DFT results

Within HSE06, Ag1 As1 Cu2 S1 Te3 (#8) (remark: doubtful) is found to have a theoretical lowest direct bandgap of 0.341 eV.

Within HSE06, HfZrTi2Ni2Ru2 (P-4m2) is found to have a ΔHf of -0.54 eV per atom.

Within r²SCAN, Ag3 Au2 Pt4 (#12) is found to have a D_calc of 16.94 g/cm³, an average nearest-neighbor distance of 2.803 Å, a lattice parameter a of 9.141 Å, a lattice constant b of 3.977 Å, a unit cell dimension c of 8.578 Å and a lattice parameter β (conventional cell) of 109.7 °.

Ag1 Bi1 Cu1 K4 Sb1 (#8) (+0.5% uniaxial strain parallel to [001]) was studied in EV93, where its electron band mass equals 0.36 m0.

Al1 Au2 Ga1 Y1 (#129) was studied in GGA-PBEsol, where its 589 nm reflectivity equals 50.42 %, its real refractive index (589 nm) equals 2.401, its imaginary refractive index (589 nm) equals 2.794 and its imaginary refractive index (193 nm) equals 1.911.

Cr1 Ir6 Ti1 (#123) was studied in LDA, where its c13 equals 251.0 GPa, its c33 equals 586.6 GPa, its c44 equals 287.2 GPa, its largest single-site spin moment (m_max) equals 0.380 μB, its MCA energy (positive for easy-axis anisotropy) equals -0.017 meV per atom and its magneto-crystalline anisotropy energy (MAE) per volume (positive values favour an easy axis) equals -0.197 MJ/m³.

Within GGA-PBEsol, Si4AsN3O2 (P1) (P1 order with 42% unlike pairs) is found to have an average volume per atom of 13.2 Å^3/atom.

Within MACE-MPA-0 (machine-learned potential), Au3 Cu1 Mn2 (#65) (+3.6% shear deformation between [001] and [100]) (remark: doubtful: it relaxed to a cell whose proportions differ from the given one's by over 8%) is found to have an E_strained − E_unstrained of 4.433 meV per atom and a shear stress component of 2.425 GPa.

spinel CoNi2O4 (Fd-3m) was studied in r²SCAN, where its D_calc equals 5.908 g/cm³, its average nearest-neighbor distance equals 1.918 Å, its lattice parameter a equals 8.145 Å and its average nearest-neighbor distance at the 6-coordinate Ni site equals 1.960 Å.

PbB2HfO6 (R-3) was studied in HSE06 (remark: doubtful), where its electron band mass equals 0.98 m0.

C13H9BrN2O2Se (P21/c) was studied in rVV10, where its isotropic shear modulus μ (Hill approximation) equals 4.86 GPa, its polycrystalline Young's modulus (Hill) equals 13.13 GPa and its polycrystalline Poisson's ratio ν (Hill average) equals 0.352.

Al2 B2 Co3 (#65) was studied in GGA-PBEsol, where its ΔHf equals -0.45 eV per atom.

Within PET-OMat-S (machine-learned potential), SnCd4S3Se2 (C2/m) is found to have a bulk elastic modulus of 59 GPa.

Within r²SCAN, Ag2CuAlSe4 (I-4) (+3.6% uniaxial strain along [001]) is found to have an average volume per atom of 23.8 Å^3/atom.

Within MACE-MPA-0 (machine-learned potential), Cu1 Mg5 Ni2 O8 (#123) (remark: without LO-TO splitting) is found to have a highest phonon wavenumber at q = 0 (without LO–TO splitting) of 476 cm⁻¹.

Within LDA, Al2 In1 Pb2 Pt1 Sr3 (#38) (remark: doubtful: it includes the strain energy of another functional's geometry) is found to have a ΔHf of -0.57 eV per atom.

Pb3CdSe2Te2 (R-3m) was studied in GFN1-xTB (tight binding), where its bulk elastic modulus equals 72 GPa.

Within HLE17, B1 In3 N8 Y4 (#156) (pressure: 10 GPa) (remark: doubtful) is found to have a hole eff. mass (directional harmonic avg.) of 6.145 m0.

Within GGA-PBEsol, β-Mg2Si is found to have an average volume per atom of 21.1 Å^3/atom. In experiments on it, the volume is 21.22 Å³/atom (diffraction).

Within r2SCAN+rVV10, As1 Ge1 H1 K2 (#11) is found to have an average first-shell bond length around the K site of 2.627 Å.

Pd7Cd (Fm-3m) was studied in GGA-PBEsol, where its bulk elastic modulus equals 186 GPa.

Au2 Bi1 In5 Ni2 (#156) was studied in r²SCAN, where its theoretical E_gap equals 0.00 eV.

Ge5Se7 (C2/m) (+3% uniaxial strain along [100], other dimensions held) was studied in LDA (remark: doubtful), where its average DOS within approximately ±0.4 eV of the Fermi level equals 0.329 states/eV per atom.

Bi2 Ge3 Te6 (#160) (pressure: 6 GPa) was studied in optPBE-vdW, where its average volume per atom equals 28.1 Å^3/atom. Experimentally, Bi2 Ge3 Te6 (R3m) at ambient pressure has a volume of 28.37 Å³/atom (diffraction).